Calculated properties

With DFT-r2SCAN, we obtain for CeCd3P3 (space group P63/mmc) an E_form of -0.65 eV atom⁻¹.
With DFT-r2SCAN, we obtain for LaCe2YP4 (space group P2/m) an E_form of -1.79 eV atom⁻¹.
With r2SCAN+rVV10, we obtain for monoclinic thallium ytterbium selenide (Tl₃YbSe₃) (space group P2₁/m, monoclinic) an E_form of -0.97 eV atom⁻¹.
With DFT-r2SCAN, we obtain for Sc3Pd4Al4 (space group Immm) an E_form of -0.81 eV atom⁻¹.
Calculations on Mg5NiPt4 (space group P4/mmm) with DFT-r2SCAN yield an E_form of -0.74 eV atom⁻¹.
With r2SCAN+rVV10, we obtain for triclinic PtS₆Br₂ (space group P1̄, triclinic) an E_form of -0.12 eV atom⁻¹.
Calculations on monoclinic thallium lead zirconium selenide (Tl₂PbZrSe₄) (space group C2/c, monoclinic) with r2SCAN+rVV10 yield an E_form of -0.96 eV atom⁻¹.
With DFT-r2SCAN, we obtain for orthorhombic ytterbium osmium oxide (YbOsO₃) (space group Cmcm, orthorhombic) an E_form of -2.07 eV atom⁻¹.
Calculations on monoclinic barium neptunium plutonium oxide (Ba₂NpPuO₆) (space group C2/m, monoclinic) with r2SCAN+U yield an E_form of -3.41 eV atom⁻¹.
With DFT-r2SCAN, we obtain for monoclinic Co₄Ni₈Pt intermetallic (space group C2/m, monoclinic) an E_form of -0.01 eV atom⁻¹.
Calculations on monoclinic HgNF (space group P2₁/c, monoclinic) with r2SCAN+rVV10 yield an E_form of -0.83 eV atom⁻¹.
Calculations on tetragonal HfZrCu₂ intermetallic (space group P4/mmm, tetragonal) with DFT-r2SCAN yield an E_form of -0.12 eV atom⁻¹.
When ThIr2 (Fd-3m) is measured, the formation enthalpy is -234 kJ/mol (give or take 0.035, by high-temperature direct synthesis calorimetry). With DFT-r2SCAN, we obtain for cubic Laves phase ThIr₂ an E_form of -0.86 eV atom⁻¹.
With r2SCAN+rVV10, we obtain for monoclinic Cs₄SnGeS₆ (space group Cm, monoclinic) an E_form of -1.16 eV atom⁻¹.
With DFT-r2SCAN, we obtain for tetragonal Co₃Zn₄ intermetallic (space group I4/mmm, tetragonal) an E_form of 0.00 eV atom⁻¹.
With DFT-r2SCAN, we obtain for orthorhombic titanium molybdenum boride (TiMo₃B₄) (space group Amm2, orthorhombic) an E_form of -0.69 eV atom⁻¹.